Mo2NbS3Se3, isolated sheet, +2% biaxial strain in its plane by CHGNet 0.3.0 (machine-learned potential) => energy relative to the unstrained cell 8.572 meV/atom, mean in-plane stress, positive in tension 2.068 N/m
RuCo2NiSi8 [P4/mmm], at 6 GPa by DFT (PBEsol) => change in volume -3.001 %
Co3Pd3Pt2 [#99] by EAM (force field) (remark: without LO-TO splitting) => highest zone-center phonon frequency 257 cm-1
Co3Ni5Si8 [#6] by RPBE (remark: doubtful: it includes the strain energy of another functional's geometry) => formation energy -0.47 eV/atom
tetragonal O3PbTi [#99], -2% biaxial strain in the (110) plane by optB88-vdW => volume 12.6 Å³/atom; vs measured: unstrained O3PbTi (P4mm): volume 12.67 Å³/atom (158 K, diffraction)
Ge4SiSn [#156] by DFT (PBE) => formation energy 0.06 eV/atom
ClCs4P [#187] by DFT (PBEsol) => mean electron effective mass 0.25 m_e
BiO3Rb [#221] by PW91 (remark: without LO-TO splitting) => highest zone-center phonon frequency 461 cm-1
Nb2Mo2CN3 [P2/m], +2% uniaxial strain along [010] by WC => density of states within about 0.2 eV of the Fermi level 0.279 states/eV per atom
TiNbN2 [P-6m2], +2% uniaxial strain along [0001] by PET-OMAD-S (machine-learned potential) => energy relative to the unstrained cell 5.524 meV/atom, uniaxial stress, positive in tension 9.088 GPa
BrNZn2, isolated sheet, -1% biaxial strain in its plane by PET-OMat-S (machine-learned potential) (remark: without LO-TO splitting) => highest zone-center phonon frequency 580 cm-1
AgS3 [#229] by SCAN (remark: doubtful: it includes the strain energy of another functional's geometry) => formation energy 0.25 eV/atom
zinc-blende CTa by DFT (PBEsol) => density of states within about 0.2 eV of the Fermi level 0.360 states/eV per atom, mean Fermi velocity 6.948 10⁵ m/s, shear modulus (Hill average) 83.21 GPa, Young's modulus (Hill average) 223.6 GPa, elastic constant C11 340.1 GPa, elastic constant C12 187.4 GPa; vs measured: CTa (B1, Fm-3m): shear modulus 220 GPa (300 K); CTa (Fm-3m): Young's modulus 560 GPa
Pd2Si [#194], at 16 GPa by rev-vdW-DF2 => density of states within about 0.2 eV of the Fermi level 0.415 states/eV per atom
Ge3Si [P-4m2], +1.5% uniaxial strain along [100] by DFT (LDA) => energy relative to the unstrained cell 2.135 meV/atom, uniaxial stress, positive in tension 2.130 GPa
NbTe2, sheet by rSCAN => work function 5.22 eV
Br2CdO2Zr [#99], at 4 GPa by DFT (LDA) => computed band gap 1.16 eV
C2CrTi [#166] by DFT (PBEsol) => density of states within about 0.2 eV of the Fermi level 0.479 states/eV per atom, mean Fermi velocity 2.858 10⁵ m/s
NbP [#109], -3% biaxial strain in the (001) plane by DFT (PBE) => energy relative to the unstrained cell 34.19 meV/atom, mean in-plane stress, positive in tension -11.44 GPa
wurtzite AlAs, +1.5% uniaxial strain along [1-100] by GFN1-xTB (tight binding) => energy relative to the unstrained cell 1.174 meV/atom, uniaxial stress, positive in tension 1.179 GPa
CuO, sheet, on the lattice of SnO by DFT (PBEsol) => work function 4.84 eV
FeMgO2 [#47] by DFT (PBE) => longest distance from O to its first shell of neighbours 2.145 Å
α-Ti [#194], +2.25% uniaxial strain along [0001] by DFT (r2SCAN) => lowest optical phonon at the zone centre (negative if imaginary) 143.3 cm⁻¹
VTaO4 [P21] by MACE-MPA-0 (machine-learned potential) => volume 10.7 Å³/atom
Cd3P2 [P-3m1] by DFT (r2SCAN) => density of states within about 0.2 eV of the Fermi level 0.113 states/eV per atom
Li2Zn2GaSb [Pm] by DFT (PBE) => formation energy -0.27 eV/atom
Co4FePt3 [#139] by PET-OMat-S (machine-learned potential) (remark: without LO-TO splitting) => highest zone-center phonon frequency 242 cm-1
GaN [#194] by PBE+D2 => volume 15.0 Å³/atom; vs measured: GaN (P63mc): volume 11.52 Å³/atom (diffraction)
Hf3O8Sn [#115] by DFT (PBE) => mean electron effective mass 0.44 m_e
ordered InAs0.5Sb0.5 [#21], -0.5% uniaxial strain along [100] by DFT (LDA) => volume 24.0 Å³/atom
MoSi4Ti3 [#6] by MACE-MPA-0 (machine-learned potential) => volume 14.6 Å³/atom
ordered In0.125Ga0.875Se0.875S0.125 [#156] by PET-OMAD-S+D3(BJ) (machine-learned potential) => bulk modulus 38 GPa